First-principles data

Q: What does PBEsol give for Y2RhAgAl4 (Amm2)?
A: The electronic density of states near the Fermi level (within about 0.2 eV) is 0.509 states/eV per atom, the shear modulus (VRH average) is 51.27 GPa, the Young's modulus (Voigt–Reuss–Hill average) is 130.7 GPa, the ν (Hill average) is 0.275, the polycrystalline longitudinal elastic wave velocity v_l is 5.485 km s⁻¹ and the isotropic aggregate V_S is 3.057 km s⁻¹.

Q: What does PBEsol give for monoclinic BaSrMgB2S6 (Cm, no. 8) ((100) in-plane biaxial strain of -1%)?
A: The ΔE vs. the undeformed cell is 1.531 meV/atom and the mean biaxial stress (tension positive) is -1.181 GPa.

Task: estimate the r2SCAN result for antiperovskite Ti3AlN.
Answer: calculated band-gap energy 0.0 eV

Q: What does rVV10 give for tetragonal Cu2BrI (P4_2cm, no. 101)?
A: The calculated minimum direct band gap is 1.782 eV.

Q: What does PBEsol give for tetragonal Mg3Pt2Cu (P4/mmm, no. 123)?
A: The lowest zone-center optical phonon frequency (negative if imaginary) is 73.51 cm⁻¹.

Q: What does r2SCAN give for InCl (Cmcm) (+0.75% biaxial strain in the (001) plane)?
A: The longest Cl–X distance (X = first-shell neighbor) is 3.151 Å and the out-of-plane strain ε_⊥ for the (001) orientation is -0.775 %.

Task: estimate the SCAN+rVV10 result for beta-ZrNBr.
Answer: atomic volume 19 Å³ per atom
In the lab, ZrNBr (Pmmn) shows a volume of 21.37 Å³/atom (diffraction).

Q: What does HSE06 give for ZnTeO4 (P2/c) (at 8 GPa) (remark: without LO-TO splitting)?
A: The highest-frequency Γ mode without LO–TO splitting is 854 cm⁻¹.